Calculated properties

[r²SCAN+D3(BJ)-ATM] GaTeCl (space group No. 58), sheet, 1 layer: direction-averaged hole mass mh (harmonic mean) = 0.304 m0
[PBE] Mg₆Te₅Se (space group No. 157): mass per unit volume = 3.610 g/cm³, mean nearest-neighbour distance = 2.727 Å, unit cell dimension a = 7.875 Å, lattice parameter c = 7.390 Å, mean separation ⟨d⟩ between magnesium and its 4 closest neighbors = 2.782 Å
[PBE] rutile MgF2 (space group P42/mnm), (001) surface, 6.2 Å film: CBM depth below vacuum = 2.1 eV
[LDA] MnBi2Se2Te2 (space group R3m), sheet, 2 layers: magnetization M = 0.7 μB per atom
[PBEsol] TiZr3S8 (space group R-3m): atomic volume = 22 Å³ per atom
[PBEsol] (101̄0)-oriented TaNb₂N₃ surface (space group No. 155), 7.3 Å film: electron work function = 4.2 eV
[PBE] K₂PdBr₄ (space group No. 123), antimony substituting for palladium, 12.5% Sb (remark: doubtful): calculated largest gap near EF = 0.941 eV, calculated E_gap (HOMO-LUMO) = 0.216 eV [expt.: undoped K2PdBr4 (P4/mmm): optical gap 1.82 eV (single crystal, 8 K, optical absorption)]
[LDA] (100)-oriented monoclinic Ga₂O₃ surface, 17.7 Å film: CBM depth below vacuum = 4.9 eV [expt.: electron affinity 4 eV (single crystal, (100) face, photoemission spectroscopy)]
[PBEsol] cubic SnTe: compression modulus = 48 GPa [expt.: bulk modulus 44.7 GPa (cubic, single crystal, 150 K, from single-crystal elastic constants)]
[LDA] AgAl (space group No. 166), copper substituting for silver, 1 in 16 (remark: doubtful: it includes the strain energy of another functional's geometry): energy of substitution = 0.1 eV
[PBE] Nb₃Co₈ (space group No. 12): calculated energy band gap = 0.0 eV
[HSE06] AgI (space group No. 119), selenium substituting for iodine, under +3% of biaxial strain in the (001) plane, 1 in 16: calculated largest gap near EF = 1.765 eV, calculated E_gap (HOMO-LUMO) = 0.331 eV, largest local magnetic moment (spin contribution) = 0.273 μ_B [expt.: undoped AgI (phase not stated): band gap 2.8 eV (direct)]
[LDA] CrNb2CN2 (space group Imm2), (010) surface, 6.5 Å film (remark: doubtful: it includes the strain energy of another functional's geometry): γ_surf = 1.9 J m⁻²
[r2SCAN] ScTlS2 (space group P63/mmc), (11-20) surface, 9.3 Å film: mean nearest-neighbour distance = 2.635 Å, height difference between the highest and lowest nuclei in the film = 8.669 Å, shortest interatomic distance d_min = 2.434 Å
[HSEsol] (101)-oriented InTe surface (space group No. 140), 5.4 Å film: ionization potential (IP) = 5.0 eV
[SevenNet-l3i5 (machine-learned potential)] (112̄0)-oriented NbSiC₂ surface (space group No. 160), 6.4 Å film: γ_surf = 1.7 J m⁻²
[PBE] rock-salt SnP (space group Fm-3m), neutral Sn vacancy, 32-atom cell, P-rich (remark: doubtful): ΔEf = 1.4 eV
[PBEsol] In3P2Sb (space group P3m1), (11-20) surface, 8.6 Å film: γ_surf = 0.5 J m⁻²
[vdW-DF-C09] CoAgAl2 (space group P4/mmm), (110) surface, 6.1 Å film (remark: doubtful): electron work function = 4.7 eV
[PBEsol] ordered Ga₀.₅Al₀.₅As, (11-20) film, about 8 Å thick ({110} on the underlying cubic axes): unit cell dimension a = 6.964 Å, unit cell dimension b = 6.968 Å, mean nearest-neighbour distance = 2.438 Å, distance between the outermost atomic planes = 6.538 Å
[PBEsol] (0001)-oriented alpha-quartz SiO₂ surface, 9.1 Å film: CBM depth below vacuum = 4.7 eV [expt.: SiO2 (amorphous): electron affinity 0.9 eV (298 K)]
[PBE] Na3AsS4 (space group P-421c): ΔHf = -0.8 eV per atom
[PBE] WAs2 (space group C2/m), (110) surface, 9.3 Å film: density of states within about 0.2 eV of the Fermi energy = 0.561 states/eV per atom
[r2SCAN] CrFe₃ (space group No. 225) (remark: doubtful): magnetization M = 1.4 μB per atom